DFT results

cubic Co [Fm3̄m, #225] | r²SCAN | volume: 10.8 Å³/atom; vs experimental value: volume = 11.17 Å³/atom (diffraction)
trigonal BiTe [P3̄m1, #164] | rev-vdW-DF2 | volume: 34.9 Å³/atom; vs experimental value: volume = 33.94 Å³/atom (diffraction)
YTiB4 [P6/mmm] | r²SCAN | volume: 10.2 Å³/atom
Tl2IrF6 [P-3m1] | r²SCAN | volume: 16.4 Å³/atom
rhombohedral ordered Hg₀.₅Cd₀.₅Se₀.₅S₀.₅ [R3m, #160] | r²SCAN | volume: 27.4 Å³/atom
cubic HfW₂O₈ | HSE06 | volume: 17.6 Å³/atom
hexagonal Ti₂Ge [P6₃/mmc, #194] | r2SCAN+rVV10 | volume: 15.5 Å³/atom
monoclinic Sr₂SiS₄ [P2₁, #4] | r2SCAN+rVV10 | volume: 24.1 Å³/atom
orthorhombic CrFe₁₄Si [Cmmm, #65] | r²SCAN | volume: 11.7 Å³/atom
Sr2Si3O8 [P21/c] | r2SCAN0 | volume: 14.0 Å³/atom
ZrSn(BO3)2 [R-3] | rev-vdW-DF2 | volume: 12.2 Å³/atom
orthorhombic Sr₃Mg₂O₅ [Immm, #71] | r²SCAN | volume: 14.6 Å³/atom
rhombohedral Bi₂SnS₄ [R3̄m, #166] | rev-vdW-DF2 | volume: 25.7 Å³/atom
Sc2MgN [Pmmn] | r²SCAN | volume: 17.4 Å³/atom
hexagonal Sr(SeH)I [P6₃mc, #186] | r2SCAN+rVV10 | volume: 31.3 Å³/atom
trigonal CaBe₂P₂ [P3̄m1, #164] | r2SCAN+rVV10 | volume: 15.9 Å³/atom